First-principles data

compound  space group  system  functional  remark  result  measured
Sc3InO2  Pmmn  neutral In-on-Sc antisite (12-fold site), 24-atom cell, from the pure elements  PBEsol  -  energy of formation 2.60 eV  -
TiS₂ (titanium disulfide)  I4/m, tetragonal  Vac_S× defect (site 2 of 2), 36-atom supercell  vdW-DF  doubtful: the moment doesn't fit the electron count, so bands are partly filled on this k-mesh  total spin moment ms of the cell 0.724 Bohr magnetons; maximum local spin moment 0.387 Bohr magnetons  -
SnTeS4  -  Ta substituting for Sn in a sheet, 1 in 12  rMS-RPBEl  -  total spin moment ms of the cell 1 Bohr magnetons; maximum local spin moment 0.336 Bohr magnetons  -
Sn₂Pb₂TeS₃  P4/mmm, tetragonal  -  PBEsol  -  bulk modulus K 57 GPa  -
CrN₂ (chromium dinitride)  P6̄m2, hexagonal  (112̄0) facet, 9.4 Å thin film  PBEsol  -  magnetization M 0.19 μB per atom  -
IrNiO4  I41md  (110) surface, 6.6 Å film  PBEsol  -  calculated band gap 0.00 eV  -
IrV₂C  P6₃/mmc, hexagonal  -  r²SCAN+SOC  doubtful: it includes the strain energy of another functional's geometry  ΔHf -0.65 eV atom⁻¹  -
HfSi₂O₆  C2/c, monoclinic  -  mBEEF  doubtful: it includes the strain energy of another functional's geometry  ΔHf -3.34 eV atom⁻¹  -
ordered Ba₀.₇₅Ca₀.₂₅Mg  P4/mmm, tetragonal  In_Mg defect (9-fold site), site fraction 1/16  BEEF-vdW  doubtful: it includes the strain energy of another functional's geometry  substitutional energy -0.83 eV  -
TiAg2Al9  P4/mmm  Ga substituting for Al (site 4 of 4), 11.1% Ga  OFR2  -  mean density of states in a window of roughly ±0.4 eV centred on EF 0.411 states/eV per atom  -
(112̄0) Zn₃MgSe₃Te surface  R3m, rhombohedral  10.3 Å thin film  rMS-RPBEl  -  electron affinity χ 3.36 eV  -
K2CuO2  I4/mmm  (110) surface, 10.9 Å film  LDA  doubtful  electron work function 4.25 eV  -
ZnHg₃S₂Se₂  Cmm2, orthorhombic  Bi_Zn defect, site fraction 1/4  r2SCAN  -  a-axis length 8.504 angstrom; unit-cell parameter b 8.482 angstrom; lattice parameter c 5.977 angstrom; average distance from the dopant site to its 4 nearest neighbors 2.776 angstrom; relative change in volume per atom 4.028 %  -
(100) Bi₂HgSn₂ surface  P4/mbm, tetragonal  8.6 Å thin film  HSEsol+SOC  -  electron work function 4.21 eV  -
Ga₂AuRh₄Fe  P4/mmm, tetragonal  -  r2SCAN  -  mean density of states in a window of roughly ±0.4 eV centred on EF 0.614 states/eV per atom; spin polarization near the Fermi level -12.54 %; maximum local spin moment 3.336 Bohr magnetons  -
NbIr  Pmma  Hf substituting for Nb (site 1 of 2), 1 in 12  HSEsol  -  mean density of states in a window of roughly ±0.4 eV centred on EF 0.669 states/eV per atom  -
(112̄0) WTa₂TiN₄ surface  P3m1, trigonal  5.8 Å thin film  r2SCAN  -  calculated band gap 0.00 eV  -
Ta₇GeCo₄  Immm, orthorhombic  closely spaced dopants  PBEsol  -  pair interaction energy (negative = attractive) -0.105 eV  -
Al₂Ru  Fddd, orthorhombic  Be_Ru defect, site fraction 1/8  HSE06  -  calculated electronic gap between occupied and empty levels 0.000 eV  -
Ni₃PdLa₂As₄  P4̄m2, tetragonal  As_Ni× defect (4-fold site), 30-atom supercell  r²SCAN+rVV10  -  mean density of states in a window of roughly ±0.4 eV centred on EF 0.402 states/eV per atom  -
trigonal InNa₃Cl₆  P3̄1c, trigonal  -  PBEsol  -  ΔHf -1.60 eV atom⁻¹  -
(110) Al₃Zr₂ surface  P4/m, tetragonal  18.7 Å thin film  r²SCAN+D3(BJ)  doubtful: it includes the strain energy of another functional's geometry  specific surface energy 2.48 J m⁻²  -
BaAgF5  P-1  (010) surface, 13.5 Å film  HISS  -  valence band maximum below the vacuum level 10.26 eV  -
LiI  Fm-3m  (110) surface, 10.5 Å film  r2SCAN  -  specific surface energy 0.23 J m⁻²  -
ZnAg₄  C2/m, monoclinic  -  r²SCAN+SOC  -  mean density of states in a window of roughly ±0.2 eV centred on EF 0.258 states/eV per atom  -
Al₈Nb₃  C2/m, monoclinic  -  PET-OMAD-S (machine-learned potential)  -  isotropic shear modulus μ (Hill approximation) 83.63 GPa; Young's modulus (Voigt–Reuss–Hill average) 203.8 GPa; polycrystalline Poisson's ratio ν (Hill average) 0.218; polycrystalline longitudinal sound velocity 7.031 km/s; transverse elastic wave velocity in the polycrystal 4.220 km/s; θD from elastic constants 552.7 K  -
ZnPSeS2  C2/m  -  rVV10  -  frequency of the lowest Γ-point optical mode (negative values denote imaginary frequencies) 31.14 1/cm  -
PtTa  Pmma, orthorhombic  Vac_Ta× defect (site 2 of 2), 24-atom supercell  HSE06  -  mean density of states in a window of roughly ±0.4 eV centred on EF 0.454 states/eV per atom  -
YbVO₄ (ytterbium orthovanadate)  I4₁/amd, tetragonal  -  r2SCAN  doubtful  V/N 12.9 A^3/atom  volume = 12.87 Å³/atom (diffraction)
GaPt₆Y  P4/mmm, tetragonal  Sn_Ga defect, site fraction 1/4  HISS  -  mean density of states in a window of roughly ±0.4 eV centred on EF 0.440 states/eV per atom  -
(110) InZn₃ surface  Cmcm, orthorhombic  9.7 Å thin film  LDA  doubtful: it includes the strain energy of another functional's geometry  specific surface energy 0.77 J m⁻²  -
CoPdCuSn  P3m1  (11-20) surface, 3.9 Å film  PBEsol+DMFT  -  highest long-lived on-site d-electron moment in the paramagnetic (PM) phase 1.782 Bohr magnetons; largest instantaneous d-shell magnetic moment 1.911 Bohr magnetons  -